With hybrid DFT (HSE06), we obtain for Nb2BaF6 in P-31m (remark: doubtful: the gap is so narrow that the bands may be crossed or inverted) a calculated electronic band gap of 0.06 eV.

Calculations on AlBiF6 in R-3 (P = 4 GPa) with hybrid DFT (HSE06) yield a calculated electronic band gap of 7.06 eV.

With PBEsol+SOC, we obtain for Pt3Co in C2/m a calculated electronic band gap of 0.00 eV.

With hybrid DFT (HSE06), we obtain for PtTiSi in F-43m a calculated electronic band gap of 1.63 eV.

Calculations on SnSTe in P63mc (-1% uniaxial strain along [1-100]) with HSE03+SOC yield a calculated electronic band gap of 0.00 eV.

Calculations on MoW3 in Pm-3n with MS-B86bl yield a calculated electronic band gap of 0.00 eV.

With hybrid DFT (HSE06), we obtain for r-BN (ε_biax = +2% in the (0001) plane) a calculated electronic band gap of 5.24 eV. Experimentally, unstrained BN (3-layer polytype, R3m) has an optical gap of 5.95 eV (8 K, micro-photoluminescence).

With hybrid DFT (HSE06), we obtain for WPtBaO6 in P312 a calculated electronic band gap of 3.33 eV.

Calculations on Zr2HfS3Se3 in P3m1 (in the unit cell of TiZr2S3Se3) with MN12-SX yield a calculated electronic band gap of 1.29 eV.

With HSE06+D3(BJ), we obtain for beta-As2Te3 in R-3m (-1.5% uniaxial strain along [0001]) a calculated electronic band gap of 0.20 eV. In experiments on unstrained As2Te3 (amorphous), the optical gap is 0.83 eV (298 K, from (αħω)^1/2 extrapolation).

Calculations on MAX-phase GaTi2N (in the unit cell of Ti2AlN) with HISS yield a calculated electronic band gap of 0.00 eV.

With rMGGAC, we obtain for HgBeS2 in P-4m2 a calculated electronic band gap of 2.07 eV.

With vdW-DF-cx, we obtain for zinc-blende CdS in F-43m a calculated electronic band gap of 1.02 eV. In the lab, CdS (F-43m) shows a band gap of 2.42 eV (sphalerite, 298 K).

Calculations on In4AuSb5 in Imm2 with HSE12s yield a calculated electronic band gap of 0.00 eV.

With hybrid DFT (HSE06), we obtain for LaVO4 in I41/a (started as I41/a) a calculated electronic band gap of 4.62 eV. As measured, LaVO4 (monoclinic monazite, P21/c) has a band gap of 3.4 eV (powder, 300 K, diffuse reflectance).

With DFT (PBEsol), we obtain for InAlSb2 in P-4m2 (-1.6% biaxial strain in the (001) plane) a calculated electronic band gap of 0.48 eV.

Calculations on tetragonal AgTmTe2 with hybrid DFT (HSE06) (remark: doubtful) yield a calculated electronic band gap of 0.89 eV.

With HISS, we obtain for InGa2P2As in Cm a calculated electronic band gap of 2.10 eV.

With hybrid DFT (HSE06), we obtain for SnInTi6 in P-6m2 a calculated electronic band gap of 0.00 eV.

Calculations on RhSc2AlS6 in R-3 with DD-PBE0 yield a calculated electronic band gap of 1.12 eV.

Calculations on AlIrRuHf in F-43m with HSE03 yield a calculated electronic band gap of 0.47 eV.

Calculations on Sr2ZrTiO6 in C2/m (+1.6% biaxial strain in the (001) plane, other dimensions held) with hybrid DFT (HSE06) yield a calculated electronic band gap of 4.05 eV.

Calculations on TiZrGeS6 in P3m1 with hybrid DFT (HSE06) yield a calculated electronic band gap of 0.93 eV.

Calculations on Cu6PdRh in P4/mmm with WC yield a calculated electronic band gap of 0.00 eV.

With hybrid DFT (HSE06), we obtain for LaBa2SbO6 in C2/m (in the unit cell of Ba2LaBiO6) a calculated electronic band gap of 5.31 eV.

Calculations on VS2 in R-3m with hybrid DFT (HSE06) (remark: doubtful) yield a calculated electronic band gap of 0.52 eV.

Calculations on SnCs2Cl2I2 in I4/mmm with DFT (r2SCAN) yield a calculated electronic band gap of 1.76 eV. Experimentally, it has an optical gap of 2.62 eV (powder, diffuse reflectance).

Calculations on MoNb4Ta in Cmmm (+2% uniaxial deformation along [100]) with hybrid DFT (HSE06) yield a calculated electronic band gap of 0.00 eV.

With GW (G0W0@r2SCAN), we obtain for Al4PAs3 in Pmm2 a calculated electronic band gap of 2.13 eV.

With CAM-B3LYP, we obtain for Ge3Si2 in R-3m a calculated electronic band gap of 3.57 eV. In experiments on Si0.4Ge0.6 (alloy, amorphous), the optical gap is 1.41 eV (film, hydrogenated alloy).

With hybrid DFT (HSE06), we obtain for CdHgS2 in I-42d a calculated electronic band gap of 1.24 eV.

With MN12-SX, we obtain for TaO in P4/nmm a calculated electronic band gap of 0.00 eV.